Calculated properties

Crystal & Space group & Case & Theory & Remark & E_f [eV atom⁻¹] & experiment \\
\hline
ZnCa3O4 & Amm2 & - & HSE06 & doubtful: two programs disagree under PBEsol & -2.49 & - \\
Nb4Ta3Hf & Cmmm & - & r2SCAN & - & 0.04 & - \\
lithium nitridoferrate(II) (Li4FeN2) & Immm & - & SOGGA & doubtful: it includes the strain energy of another functional's geometry & -0.26 & - \\
PtFe3 & P2/m & - & PBEsol & - & -0.02 & - \\
CuPt2Co & P4/mmm & - & PBEsol & - & -0.12 & - \\
lutetium monotelluride (LuTe) & P-6m2 & - & HSE06 & doubtful: it includes the strain energy of another functional's geometry & -1.29 & - \\
YRh3Si2 & P6/mmm & - & AM05 & - & -1.08 & - \\
W3VTi2 & P4/mmm & - & HSE06 & - & 0.10 & - \\
ordered Ga0.75Al0.25P0.25Sb0.75 & R3m & - & r2SCAN & - & -0.26 & - \\
Ca4PSe2Cl & I4/mmm & - & PBEsol & - & -1.88 & - \\
Ga3Al5Sb7As & R3m & - & BEEF-vdW & doubtful: it includes the strain energy of another functional's geometry & -0.18 & - \\
Ti2Cu2Co2ZnAl & P-4m2 & - & r2SCAN & - & -0.27 & - \\
Pb5Y4Ge & C2/m & - & PBEsol & - & -0.48 & - \\
WRh3 & P63/mmc & - & r2SCAN & - & -0.28 & - \\
PbYb3C & Pm-3m & - & r2SCAN+rVV10 & - & -0.33 & - \\
Li4SrGe3 & P4/mmm & - & r2SCAN+D3(BJ) & - & -0.36 & - \\
epsilon-indium(II) selenide & P-6m2 & - & rVV10 & - & -0.48 & InSe (R3m): formation enthalpy -118 kJ/mol (at 298 K) \\
YMg2AsO6 & R3 & R3 configuration, 23% heteroatomic pairs & MACE-MPA-0 (machine-learned potential) & - & -2.53 & - \\
Y2SeO5 & Aem2 & - & PBEsol & doubtful: it includes the strain energy of another functional's geometry & -2.56 & - \\
LiYBaSe3 & P2_1/m & - & LAK & doubtful: it includes the strain energy of another functional's geometry & -2.03 & - \\
TiV2SSe5 & P3m1 & - & LDA & doubtful: it includes the strain energy of another functional's geometry & -0.87 & - \\
SrBaSbCl & R3m & - & r2SCAN & - & -1.86 & - \\
InCoY & C2/m & - & PBEsol & - & -0.34 & - \\
MnZrF6 & R-3 & - & PBEsol & - & -3.18 & - \\
SrMnNiAs2 & I-4m2 & - & LDA & doubtful & -0.66 & - \\
Zn2MgK3P3O12 & C2 & - & SevenNet-l3i5 (machine-learned potential) & - & -2.24 & - \\
Mg2Zn5O7 & Imm2 & Imm2 order with 29% unlike pairs & SOGGA & doubtful: it includes the strain energy of another functional's geometry & -1.75 & - \\
Co7Ti2 & C2/m & - & r2SCAN & doubtful & -0.18 & - \\
GaAlN2 & P3m1 & P3m1 order with 12% unlike pairs & LDA & doubtful: it includes the strain energy of another functional's geometry & -1.29 & - \\
SnGeSeTe & R-3m & R-3m order with 38% unlike pairs & r2SCAN & - & -0.18 & - \\
NiCo5Si6 & C2/m & - & BEEF-vdW & doubtful: it includes the strain energy of another functional's geometry & -0.35 & - \\
Mg2TeO5 & C2/c & - & r2SCAN & - & -2.19 & - \\